DFT results

| compound | symmetry | case | functional | E_f [eV per atom] | experiment |
|---|---|---|---|---|---|
| tetragonal ZnSiO3 | I-4m2 | - | r2SCAN meta-GGA | -2.37 | ZnSiO3 (phase not stated): formation enthalpy -1262 kJ/mol |
| tetragonal Ba3BiSnO4 | P4/nmm | - | r2SCAN meta-GGA | -2.22 | - |
| triclinic ZrAs2O5 | P-1 | - | r2SCAN+rVV10 | -2.24 | - |
| hexagonal CsRbTe | P-62m | - | DFT (PBEsol) | -1.01 | - |
| chalcopyrite ZnSiN2 | - | - | r2SCAN meta-GGA | -0.96 | - |
| trigonal ScNiAg3Bi3 | P3m1 | - | r2SCAN+rVV10 | -0.13 | - |
| Al2TaO5 | P1 | - | r2SCAN meta-GGA | -3.10 | - |
| monoclinic LaScHfO5 | C2/m | - | r2SCAN meta-GGA | -3.67 | - |
| monoclinic Sc2SiTe5 | P2_1/c | NSP calculation | r2SCAN+rVV10 | -0.87 | - |
| paratellurite (TeO2) | - | - | r2SCAN meta-GGA | -1.06 | formation enthalpy -322.7 kJ/mol (298.15 K) |
| orthorhombic Cs2AgO(NO3) | Pca2_1 | - | r2SCAN meta-GGA | -0.94 | - |
| monoclinic CaBi2O4 | C2/m | - | r2SCAN+rVV10 | -1.90 | - |
| orthorhombic ScAlSiO5 | Pbca | - | r2SCAN meta-GGA | -3.32 | - |
| Co10Be11Al5 | P4/mmm | - | r2SCAN meta-GGA | -0.30 | - |
| La12Co6Sn | Im-3 | - | r2SCAN meta-GGA | -0.11 | - |
| monoclinic LiSm2YTe5 | C2/m | - | r2SCAN meta-GGA | -1.62 | - |
| stishovite (SiO2) | P4_2/mnm | - | r2SCAN meta-GGA | -2.88 | formation enthalpy -874.4 kJ/mol (stishovite, 298 K) |
| VRu3 | Pm-3m | - | r2SCAN meta-GGA | -0.09 | - |
| tetragonal Sr2CoN | I4/mcm | - | DFT (PBEsol) | -0.49 | - |
| monoclinic LaY2P3 | C2/m | - | r2SCAN+rVV10 | -1.84 | - |
| Ba3SrMg4F16 | Cm | - | r2SCAN meta-GGA | -4.01 | - |
| monoclinic Cu3Au6Ge3SiP5 | Pc | NSP calculation | r2SCAN+rVV10 | -0.05 | - |
| triclinic BaNi2TiO6 | P1 | - | r2SCAN+U | -2.16 | - |
| BiInO4 | P21/c | - | r2SCAN meta-GGA | -1.30 | - |
| rhombohedral Ni3Fe6TeO15 | R32 | - | r2SCAN+U | -1.52 | - |
| rhombohedral CrB2 | R-3m | - | r2SCAN meta-GGA | -0.34 | CrB2 (P6/mmm): formation enthalpy -130 kJ/mol (298 K) |
| monoclinic Ba2MgO3 | C2/c | - | r2SCAN meta-GGA | -2.80 | - |
| HfTa2Sn3 | Cmmm | - | r2SCAN meta-GGA | -0.13 | - |
| orthorhombic V2CuSn | Imm2 | - | r2SCAN meta-GGA | 0.06 | - |
| monoclinic Cu3Os4O12 | C2/m | - | r2SCAN+U | -0.96 | - |
| monoclinic TiSbCO5 | P2_1/c | - | r2SCAN+U+rVV10 | -1.98 | - |
| orthorhombic Ba3HfO5 | Amm2 | - | r2SCAN meta-GGA | -3.26 | - |